Computed values

Calculations on AlRhW2 (space group #25) with PET-OMat-S (machine-learned potential) yield a min. optical phonon freq. at Γ (imag. as negative) of -41.50 cm^-1.
Calculations on Ag4Au3 (space group #71) (+2.4% uniaxial strain parallel to [010]) with EAM (force field) (remark: without LO-TO splitting) yield a highest phonon wavenumber at q = 0 (without LO–TO splitting) of 165 cm^-1.
Calculations on GeLi2RaSe4 (space group #121) (+1.6% biaxial strain in (001), no Poisson relaxation) with HSE06 yield a mean NN distance of 2.587 angstrom, a shortest Ra–neighbor distance in the first coordination shell of 3.424 angstrom and a longest Ra bond length in the first coordination shell of 3.520 angstrom.
As measured, CClN (Pmmn) at ambient pressure has a highest zone-centre phonon of 2210 cm⁻¹ (polycrystal, 78 K, Raman). With LDA, we obtain for CClN (space group Pmmn) (at 1.5 GPa) (remark: without LO-TO splitting) a highest phonon wavenumber at q = 0 (without LO–TO splitting) of 2243 cm^-1.